Calculated properties

* hexagonal Zn2Mo3O8 in P63mc, No. 186: MS2 E_f -1.83 eV/atom
* Ti3SiC2 in P63/mmc: r2SCAN+rVV10 E_f -0.95 eV/atom
* zinc-blende GaSb in F-43m: r2SCAN0 E_f -0.32 eV/atom [lab value: formation enthalpy -43.9 kJ/mol, or -0.227 eV/atom (298 K)]
* monoclinic AuSe in C2/m, No. 12: r²SCAN cell volume per atom 24.9 Å³ per atom [lab value: volume 23.02 Å³/atom (diffraction)]
* tetragonal KAg2PS4 in I-42m, No. 121: vdW-DF3-opt2 E_f -0.51 eV/atom
* trigonal CaMg2Bi2 in P-3m1, No. 164: PBE+D3 calculated energy band gap 0.63 eV
* 413 MAX phase AlTi4N3: r2SCAN, harmonic (remark: without LO-TO splitting) highest-frequency Γ mode without LO–TO splitting 612 cm-1 [lab value: highest zone-centre phonon 592 cm⁻¹ (300 K, Raman scattering)]
* c-Si: LAK polycrystalline shear modulus G 75.1 GPa, polycrystalline elastic modulus E 179 GPa, isotropic Poisson's ratio 0.192, C11 175 GPa, C12 58.0 GPa, C13 58.0 GPa [lab value: shear modulus 65 GPa, Young's modulus 160 GPa (roughly), Poisson's ratio 0.28 (298 K), C11 166 GPa (diamond, ultrasonic wave propagation), C12 63.9 GPa (diamond, single crystal, pure), C13 63.9 GPa (single crystal, literature standard; sample axes, axes 1 and 2 not cube axes)]